Calculated properties

According to r²SCAN+rVV10, Na<sub>2</sub>PmAcSe<sub>4</sub> [P2/m, monoclinic] has a mean Bader charge on sodium atoms of 0.86 e, a mean Bader charge on promethium atoms of 1.89 e, a mean Bader charge on actinium atoms of 1.98 e and a mean Bader charge on selenium atoms of -1.40 e.
At the r²SCAN+U level, Tl<sub>2</sub>U<sub>3</sub>NpO<sub>12</sub> [R-3m, rhombohedral] shows a μ_Np of 2.60 μB.
At the r²SCAN+U level, Tl2Ni(SeO4)2·6H2O [P21/c] shows an electron effective mass m<sub>n</sub>* (density of states) of 0.77 m_e, an effective conduction band density of states (300 K) of 1.7e+19 per cm³, an energy difference from the first conduction band to the next with the same spin of 0.07 eV, a separation between the spin-up and spin-down conduction band minima of 0.04 eV, an effective mass of holes of 5.0 m_e and a density-of-states mass m<sub>d</sub>* for holes of 3.3 m_e.
At the DFT (r2SCAN) level, Cs<sub>3</sub>(B<sub>12</sub>H<sub>12</sub>)I [R-3m, rhombohedral] shows a 5p orbital population per Cs atom (occupied states) of 6.0, an occupied Cs 5p band center relative to the valence band maximum of -6.91 eV, a 2p orbital population per B atom (occupied states) of 2.4, a 1s orbital population per H atom (occupied states) of 1.0, an occupied H 1s band center relative to the valence band maximum of -3.11 eV and a 5p orbital population per I atom (occupied states) of 5.7.
At the DFT (r2SCAN) level, Li<sub>2</sub>MnUSe<sub>4</sub> [P2/m, monoclinic] shows a hole effective mass along the b axis of 0.64 m_e and a m<sub>h</sub>* along [101] of 9.9 m_e.
According to DFT (r2SCAN), K<sub>3</sub>Ag<sub>2</sub>F<sub>7</sub> [Ccce, orthorhombic] has an average atomic basin volume of potassium from Bader analysis of 20.3 Å³, an average atomic basin volume of silver from Bader analysis of 14.0 Å³ and an average atomic basin volume of fluorine from Bader analysis of 15.8 Å³.
According to DFT (r2SCAN), LaMg<sub>3</sub>Ag [Pnma, orthorhombic] has an EFG V<sub>zz</sub> (La) of -7.30 ×10²¹ V/m², a quadrupole asymmetry parameter for lanthanum of 0.96, an abs(C<sub>Q</sub>) for La of 36.4 MHz and a La NQR frequency ν<sub>NQR</sub> (highest line) of 7.02 MHz.
At the r²SCAN+U level, NaBa<sub>2</sub>Ni<sub>3</sub>O<sub>6</sub> [C2/m, monoclinic] shows a shear modulus of 39.8 GPa, a Young modulus of 104 GPa, a Poisson's ratio (μ) of 0.30, a calculated density of 5.67 g/cm³, a bulk modulus −V(∂P/∂V) of 86.6 GPa and an A<sub>U</sub> of 0.35.
According to DFT (r2SCAN), Ru-99 Mossbauer data on NbRu<sub>2</sub>Zn [P4/mmm, tetragonal] has a Ru isomer shift relative to Ru metal of -0.26 mm/s, a ruthenium nuclear quadrupole coupling e²Qq of -0.59 mm/s, an EFG V<sub>zz</sub> (Ru) of -7.65 ×10²¹ V/m² and a quadrupole asymmetry parameter for ruthenium of 0.11.
According to DFT (r2SCAN), La<sub>2</sub>FeNi<sub>3</sub>As<sub>4</sub> [P-4m2, tetragonal] has an occupied Ni 3d band centre relative to E<sub>F</sub> of -2.13 eV, a 4s orbital population per As atom (occupied states) of 1.6, an occupied As 4s band centre relative to E<sub>F</sub> of -11.76 eV, a 4p orbital population per As atom (occupied states) of 3.7 and an occupied As 4p band centre relative to E<sub>F</sub> of -4.12 eV.
At the DFT (r2SCAN) level, UReB3 [P63/mmc] shows a total magnetic moment per atom of 0.00 μ_B/atom.
According to DFT (r2SCAN), Ca<sub>2</sub>Pd<sub>6</sub>B [P4/mmm, tetragonal] has a mean ε2 over 800–2500 nm (interband only, no Drude term) of 28.
At the DFT (r2SCAN) level, LaIrPtSn<sub>2</sub> [P4/nmm, tetragonal] shows a calculated density of 11.3 g/cm³.
At the hybrid DFT (HSE06) level, dysprosium stannate [Fd-3m, cubic] (remark: 4f levels left out) shows a calculated VBM–CBM gap of 4.54 eV.
At the DFT (r2SCAN) level, Sr<sub>5</sub>IrAu [C2/c, monoclinic] shows a volume per atom of 43.2 Å³/atom.
At the hybrid DFT (HSE06) level, Rb<sub>3</sub>Na<sub>3</sub>CrBr<sub>8</sub> [C2/m, monoclinic] shows a calculated VBM–CBM gap of 2.98 eV.
According to DFT (r2SCAN), LiAgPdF<sub>6</sub> [P-31c, trigonal] has a volume per atom of 13.1 Å³/atom.
According to DFT (r2SCAN), Hf<sub>4</sub>NiP [P4/mcc, tetragonal] has a single-crystal elastic constant C11 of 237 GPa, a single-crystal elastic constant C12 of 130 GPa, a single-crystal elastic constant C13 of 88.9 GPa, a single-crystal elastic constant C33 of 240 GPa, a single-crystal elastic constant C44 of 85.8 GPa and a single-crystal elastic constant C66 of 48.3 GPa.
According to r²SCAN+rVV10, CuSbSe<sub>3</sub> [Cmc2<sub>1</sub>, orthorhombic] has a volume per atom of 24.0 Å³/atom.
When CrP4 (C2/c) is measured, the bulk modulus is 132.3 GPa (powder, X-ray diffraction in a diamond anvil cell). At the DFT (r2SCAN) level, chromium tetraphosphide [Cc, monoclinic] shows an incompressibility of 96 GPa.
At the DFT (r2SCAN) level, Zr3NiRhPtAl3 [P-6] shows a 4d orbital population per Zr atom (occupied states) of 3.0, an occupied Zr 4d band centre relative to E<sub>F</sub> of -2.55 eV, a 3d orbital population per Ni atom (occupied states) of 8.9, an occupied Ni 3d band centre relative to E<sub>F</sub> of -2.27 eV, a 4d orbital population per Rh atom (occupied states) of 8.3 and an occupied Rh 4d band centre relative to E<sub>F</sub> of -3.18 eV.
At the DFT (r2SCAN) level, NbPd<sub>8</sub> [I4/mmm, tetragonal] shows a CIE L* of 84, a redness (a*) of 0.00, a yellowness (b*) of -2 and a metric chroma C*<sub>ab</sub> of 2.
At the r²SCAN+rVV10 level, Hg<sub>3</sub>TiO<sub>2</sub>F<sub>6</sub> [R-3m, rhombohedral] shows an average atomic basin volume of mercury from Bader analysis of 19.3 Å³, an average atomic basin volume of titanium from Bader analysis of 6.4 Å³, an average atomic basin volume of oxygen from Bader analysis of 13.6 Å³ and an average atomic basin volume of fluorine from Bader analysis of 13.1 Å³.
At the DFT (r2SCAN) level, Sn-119 Mossbauer data on CaIrSn [P-62m, hexagonal] shows a Sn Mössbauer shift δ (w.r.t. CaSnO<sub>3</sub> or SnO<sub>2</sub>) of 1.71 mm/s, a quadrupole splitting ΔE<sub>Q</sub> of Sn of 0.49 mm/s, an EFG V<sub>zz</sub> (Sn) of -5.82 ×10²¹ V/m² and a quadrupole asymmetry parameter for tin of 0.39.